{"formula": "BaFeSi3", "sg": "I4mm", "case": "neutral Si vacancy (5-fold site), 25-atom cell, from the pure elements", "xc": "PET-OMat-S (machine-learned potential)", "ΔE_f [eV]": 0.27}
{"formula": "Hg2U", "sg": "#191", "xc": "DFT-PBEsol", "density of states within about 0.2 eV of the Fermi energy [states/eV per atom]": 1.428, "Fermi velocity averaged over the Fermi surface [10⁵ m/s]": 1.939, "spin polarization near the Fermi level [%]": 64.16, "highest spin moment of any atom [μB]": 2.598}
{"formula": "Bi2S2Se", "sg": "Immm", "xc": "DFT (r2SCAN)", "formation energy from the elements [eV per atom]": -0.38}
{"formula": "MgSc3Ni8", "sg": "Cm", "case": "Pd substituting for Ni (site 1 of 4), 1 in 24", "xc": "DFT (r2SCAN)", "lattice parameter a [Å]": 8.359, "cell parameter along the b axis [Å]": 4.826, "c [Å]": 8.431, "mean distance between the dopant and its 6 nearest neighbours [Å]": 2.506, "relative change in mean atomic volume [%]": 1.239}
{"formula": "PdPt4Fe5", "sg": "#10", "xc": "DFT (r2SCAN)", "longitudinal acoustic velocity (polycrystalline average) [km/s]": 4.782, "aggregate shear-wave velocity V_S [km/s]": 2.439, "Debye temperature from elastic constants [K]": 338.7}
{"formula": "Ir2RuSi2 (11-20) surface", "sg": "#164", "case": "11.9 Å film", "xc": "r2SCAN+SOC", "workfunction [eV]": 4.93}
{"formula": "CsCl-type CoSi", "case": "substitutional Cd impurity at the Co site (Cd_Co), 1 in 16", "xc": "r2SCAN+rVV10", "density of states within about 0.4 eV of the Fermi energy [states/eV per atom]": 0.505, "spin polarization near the Fermi level [%]": -55.89, "net spin magnetic moment per cell [μB]": 12.05, "highest spin moment of any atom [μB]": 0.940}
{"formula": "TaNb2O6", "sg": "P42/mnm", "xc": "SevenNet-0 (machine-learned potential)", "wavenumber of the lowest-lying optical phonon at the Brillouin zone centre (negative if imaginary) [cm⁻¹]": 23.43}
{"formula": "Mn3V2Ta", "sg": "#123", "case": "neutral vanadium vacancy defect (Va_V), 24-atom cell", "xc": "r2SCAN+rVV10", "remark": "doubtful", "density of states within about 0.4 eV of the Fermi energy [states/eV per atom]": 0.555, "spin polarization near the Fermi level [%]": -10.96, "net spin magnetic moment per cell [μB]": 6.375, "highest spin moment of any atom [μB]": 2.499}
{"formula": "SnNiMn (110) surface", "sg": "#216", "case": "8.2 Å film", "xc": "DFT-PBEsol", "calculated E_gap [eV]": 0.00}
{"formula": "Zn2BeTe3 (11-20) surface", "sg": "#156", "case": "6.3 Å film", "xc": "hybrid DFT (HSE06)", "E_surf [J/m²]": 0.30}
{"formula": "AuY2", "sg": "#62", "xc": "HISS", "calculated E_gap [eV]": 0.00}
{"formula": "ordered Mg0.8Cd0.2Te", "sg": "#160", "case": "neutral Te vacancy defect (Vac_Te) (site 1 of 5), 30-atom cell, from the pure elements", "xc": "PET-MAD-S 1.6 (machine-learned potential)", "ΔE_f [eV]": 3.78}
{"formula": "CaPdGa2Ge", "sg": "I4mm", "case": "neutral Ca-on-Pd antisite, 25-atom cell", "xc": "r2SCAN+rVV10", "density of states within about 0.4 eV of the Fermi energy [states/eV per atom]": 0.268}
{"formula": "PdSrP", "sg": "#187", "xc": "OFR2", "remark": "doubtful: it includes the strain energy of another functional's geometry", "formation energy from the elements [eV per atom]": -1.05}
{"formula": "Zn3Cu4", "sg": "#148", "case": "substitutional Al impurity at the Zn site (Al_Zn), 8.33% Al", "xc": "DFT-PBEsol", "density of states within about 0.4 eV of the Fermi energy [states/eV per atom]": 0.266}
{"formula": "ZnPd2Ti", "sg": "#139", "xc": "DFT (r2SCAN)", "remark": "doubtful: the average over energy may be far from the value at the Fermi level itself, and can even change the other way", "density of states within about 0.4 eV of the Fermi energy [states/eV per atom]": 0.726}
{"formula": "Y4Sb3Bi", "sg": "Pm-3m", "case": "Se substituting for Bi, 1 in 4", "xc": "rMS-RPBEl", "remark": "doubtful: it includes the strain energy of another functional's geometry", "substitution energy E_sub [eV]": -1.84}
{"formula": "ordered TiSnS0.5Se3.5", "sg": "#156", "case": "neutral native Se interstitial (Se_i), 36-atom cell", "xc": "r2SCAN+D3(BJ)", "remark": "doubtful: the cells may differ in a second way, such as a distortion that only some of them made, so their differences needn't come from the stated change", "maximum atomic displacement in the host lattice [Å]": 2.174}
{"formula": "NiPd3Co2", "sg": "#156", "xc": "DFT-PBEsol", "elastic stiffness constant C13 [GPa]": 138.4, "elastic stiffness constant C33 [GPa]": 348.8, "elastic stiffness constant C44 [GPa]": 48.92, "highest spin moment of any atom [μB]": 1.855, "isotropic Poisson ratio (VRH)": 0.344, "longitudinal acoustic velocity (polycrystalline average) [km/s]": 5.385}
{"formula": "ScBr2I", "sg": "#12", "xc": "optPBE-vdW", "remark": "doubtful", "average electron effective mass [m_e]": 1.48}
{"formula": "Ni3RuSiGe", "sg": "#6", "xc": "PET-OMat-S (machine-learned potential)", "V/N [Å^3/atom]": 12.2}
{"formula": "WMoS4", "sg": "Cmm2", "xc": "PBEsol+DMFT", "calculated E_gap [eV]": 0.99, "expt.": "WMoS4 (alloy, P63/mmc): band gap = 1.4 eV (photoluminescence at ambient conditions)"}
{"formula": "Hg6Te5Se", "sg": "#6", "xc": "DFT (r2SCAN)", "mass per unit volume [g/cm³]": 7.681, "mean nearest-neighbour distance [Å]": 2.789, "lattice parameter a [Å]": 7.964, "cell parameter along the b axis [Å]": 4.608, "c [Å]": 11.62, "angle between the a and c axes of the conventional cell [degrees]": 103.3}